DFT results

## LiNbO3-type MgSiO$_3$
LDA results
conduction-band effective mass: 0.44 mₑ

## ScTl$_3$F$_6$ [Fm$\bar{3}$m]
PBEsol results
remark: doubtful: it includes the strain energy of another functional's geometry
heat of formation: -2.57 eV atom⁻¹

## Na3As-type Na$_3$Sb, under biaxial strain of +1.5% in the (0001) plane, other dimensions fixed
PBEsol results
remark: without LO-TO splitting
maximum zone-center phonon frequency (no LO-TO splitting): 202 cm^-1

## Ti3NbB4 [Pm], -1.2% biaxial strain in the (010) plane
PBE results
cell volume per atom: 10.7 Å³ per atom

## demicheleite-(Cl) (BiSCl) [Pnma]
LDA results
calculated lowest direct band-gap energy E$_{dir}$: 1.806 eV
observed: band gap 1.89 eV (experimental value quoted from Springer Materials)

## PdPt3GeSi3 [Pm], on the lattice of PdNi3GeSi3
LAK results
near-Fermi-level density of states (DOS, window half-width ≈ 0.2 eV): 0.204 states/eV per atom

## rocksalt ScN
PBE results
ρ$_{calc}$: 4.246 g cm⁻³
mean nearest-neighbour distance: 2.259 angstrom
unit cell dimension a: 4.518 angstrom
mean N-site bond distance (CN = 6): 2.259 angstrom
observed: density 4.34 g/cm³ (NaCl type, 298 K), a = 4.44 Å (diffraction)

## Pt4NiGe5 [P3m1]
SevenNet-l3i5 (machine-learned potential) results
remark: without LO-TO splitting
maximum zone-center phonon frequency (no LO-TO splitting): 231 cm^-1

## β-TeO$_3$, -1.5% biaxial strain parallel to (0001)
HSE06@PBE results
calculated lowest direct band-gap energy E$_{dir}$: 2.734 eV

## δ′-NbN [P6$_3$/mmc], +2.4% biaxial strain parallel to (0001)
TPSS results
near-Fermi-level density of states (DOS, window half-width ≈ 0.2 eV): 0.221 states/eV per atom
⟨v$_F$⟩: 4.845 10⁵ m/s

## Ca$_3$PCl$_3$ perovskite, constrained to the Ca$_3$AsCl$_3$ lattice
PBE+D3 results
m$_h$* (harmonic average over directions): 0.456 mₑ

## Si$_2$CGe [P3m1], uniaxial strain ∥ [0001]: -3.6%
LDA (VWN) results
near-Fermi-level density of states (DOS, window half-width ≈ 0.2 eV): 0.195 states/eV per atom
⟨v$_F$⟩: 4.455 10⁵ m/s

## Ga$_2$AuFe [P4/mmm]
PBEsol results
ρ$_{calc}$: 11.64 g cm⁻³
mean nearest-neighbour distance: 2.547 angstrom
unit cell dimension a: 2.829 angstrom
c lattice constant: 6.991 angstrom
mean Au-site bond distance (CN = 14): 2.954 angstrom

## WRuN$_2$ [P4/mmm]
MACE-MPA-0 (machine-learned potential) results
heat of formation: 0.34 eV atom⁻¹

## PbLi$_2$SiO$_4$ [Pmmm]
PBE+D3(BJ) results
unit cell dimension a: 2.791 angstrom
b: 4.214 angstrom
c lattice constant: 7.169 angstrom
ρ$_{calc}$: 6.167 g cm⁻³
mean nearest-neighbour distance: 1.950 angstrom

## Co$_8$SrP$_5$ [Pmmn]
PBE results
heat of formation: -0.67 eV atom⁻¹

## PbSrO$_3$ [Pm$\bar{3}$m], constrained to the SrTiO$_3$ lattice
SevenNet-0 (machine-learned potential) results
incompressibility: 263 GPa

## ordered In$_{0.25}$Ga$_{0.25}$Al$_{0.5}$N [Pm], -2.4% biaxial strain parallel to (010)
PBEsol results
conduction-band effective mass: 0.21 mₑ

## GeSi$_{11}$ [C222]
PET-OMat-S (machine-learned potential) results
cell volume per atom: 15.6 Å³ per atom

## Fe$_2$In$_2$Cs$_2$O$_7$ [P$\bar{3}$1m]
PBE+U results
net magnetic moment μ: 0.00 μB per atom

## Cd$_2$Ru$_2$LaB [P4/mmm], +1.5% biaxial strain parallel to (001)
PBE results
near-Fermi-level density of states (DOS, window half-width ≈ 0.2 eV): 0.612 states/eV per atom

## Ni$_2$Hf$_3$Si$_3$ [Cmcm], +1.6% biaxial strain parallel to (010)
SevenNet-0 (machine-learned potential) results
cell volume per atom: 15.4 Å³ per atom
observed: unstrained Ni2Hf3Si3 (Cmcm): volume 15.35 Å³/atom (diffraction)

## ordered Sc$_{0.25}$In$_{0.5}$Ga$_{0.25}$N [P3m1]
PET-MAD-S 1.6 (machine-learned potential) results
remark: without LO-TO splitting
maximum zone-center phonon frequency (no LO-TO splitting): 667 cm^-1

## ordered SrZr$_{0.5}$Hf$_{0.5}$O$_3$ [P4mm]
SevenNet-0 (machine-learned potential) results
G$_{VRH}$: 70.49 GPa
polycrystalline Young's modulus (Hill): 182.6 GPa
single-crystal elastic constant C11: 307.6 GPa
single-crystal elastic constant C12: 85.10 GPa
single-crystal elastic constant C13: 85.45 GPa
single-crystal elastic constant C33: 225.1 GPa